Computed values

We ran r2SCAN+D4 on Bi4S3Te3 (space group #12) (remark: doubtful: it includes the strain energy of another functional's geometry) and found that its formation enthalpy is -0.3 eV per atom. We ran DFT-r2SCAN on Si2CSn (space group #31) and found that its formation enthalpy is 0.3 eV per atom. When FeMnP2 (space group #31) is calculated with DFT-r2SCAN (remark: doubtful: it includes the strain energy of another functional's geometry), the formation enthalpy is -0.4 eV per atom. When SnPb2Si (space group P3m1) is calculated with LAK, the formation enthalpy is 0.3 eV per atom. When Sn3Si3Ge2 (space group #8) is calculated with SCAN, the formation enthalpy is 0.2 eV per atom. When a two-dimensional structure of alpha-SnO (space group #129) (1 layer) is calculated with SevenNet-l3i5 (machine-learned potential) (remark: doubtful: it includes the strain energy of another functional's geometry), the formation enthalpy is -1.3 eV per atom. We ran DFT (LDA) on Al4Sb3N (space group #215) and found that its formation enthalpy is -0.2 eV per atom. When GaIn2As3 (space group #9) is calculated with DFT-PBE (remark: doubtful: it includes the strain energy of another functional's geometry), the formation enthalpy is -0.3 eV per atom. We ran PBE+D3(BJ) on a two-dimensional structure of LiPO2H2 (space group #12) (1 layer) and found that its formation enthalpy is -1.4 eV per atom. When W2SeTe3 (space group #6) is calculated with rev-vdW-DF2, the formation enthalpy is -0.1 eV per atom. We ran r2SCAN+D3(BJ) on NbMoSSe3 (space group P3m1) and found that its formation enthalpy is -0.9 eV per atom. When Cu4ZnCaO6 (space group #25) is calculated with DFT-r2SCAN (remark: doubtful: it includes the strain energy of another functional's geometry), the formation enthalpy is -1.3 eV per atom. We ran TPSS on Nb2Pb4AlScO12 (space group #38) (remark: doubtful: it includes the strain energy of another functional's geometry) and found that its formation enthalpy is -2.2 eV per atom. We ran DFT-PBEsol on Si6Sn3Ge2C (space group #143) and found that its formation enthalpy is 0.2 eV per atom. When TaYO4 (M' monoclinic, P2/c) is measured, the formation enthalpy is -2067 kJ/mol (powder, 298 K, oxide melt solution calorimetry with literature oxide enthalpies). We ran SevenNet-0 (machine-learned potential) on TaYO4 (space group #12) and found that its formation enthalpy is -3.2 eV per atom. We ran DFT-PBEsol on SnMg4GeSi2N8 (space group #1) and found that its formation enthalpy is -0.9 eV per atom. Experimentally, AlAs (F-43m) has a formation enthalpy of -27.8 kcal/mol, or -0.603 eV/atom (298 K). When zinc-blende AlAs (space group F-43m) is calculated with PBE+D3 (remark: doubtful: it includes the strain energy of another functional's geometry), the formation enthalpy is -0.5 eV per atom. When Ni7RuSi4 (space group #12) is calculated with DFT-PBE (remark: doubtful: it includes the strain energy of another functional's geometry), the formation enthalpy is -0.5 eV per atom. When SnCoO3 (space group #148) is calculated with revTPSS (remark: doubtful: it includes the strain energy of another functional's geometry), the formation enthalpy is -1.3 eV per atom. We ran DFT-r2SCAN on SnIn3 (space group #65) and found that its formation enthalpy is 0.1 eV per atom. When MoNb5N6 (space group #187) is calculated with DFT-PBE (remark: doubtful: it includes the strain energy of another functional's geometry), the formation enthalpy is -1.0 eV per atom. When W2NbTaSe8 (space group #25) is calculated with rev-vdW-DF2 (remark: doubtful: it includes the strain energy of another functional's geometry), the formation enthalpy is -0.7 eV per atom. When ZrHf4C5 (space group #12) is calculated with DFT-r2SCAN (remark: doubtful: it includes the strain energy of another functional's geometry), the formation enthalpy is -1.1 eV per atom. When Pb5S4Se (space group #139) is calculated with PET-OMAD-S (machine-learned potential), the formation enthalpy is -0.5 eV per atom. We ran DFT-PBEsol on NaCsF2 (space group #166) and found that its formation enthalpy is -2.7 eV per atom. When Al2NiPt (space group #139) is calculated with SevenNet-0 (machine-learned potential), the formation enthalpy is -0.8 eV per atom. We ran MACE-MPA-0+D3(BJ) (machine-learned potential) on Hg3CdBr8 (space group #25) and found that its formation enthalpy is -0.8 eV per atom. We ran DFT-PBEsol on Hf3SrBa2O9 (space group #65) and found that its formation enthalpy is -3.5 eV per atom. When Zn2CdMgO4 (space group #6) is calculated with revPBE (remark: doubtful: it includes the strain energy of another functional's geometry), the formation enthalpy is -1.5 eV per atom. We ran MACE-MPA-0 (machine-learned potential) on Ru5CoLu2B4 (space group #65) and found that its formation enthalpy is -0.5 eV per atom. We ran r2SCAN+rVV10 on SnCuO2 (space group Cm) and found that its formation enthalpy is -0.9 eV per atom. We ran DFT-PBE on C3Si7 (space group #44) and found that its formation enthalpy is 0.1 eV per atom.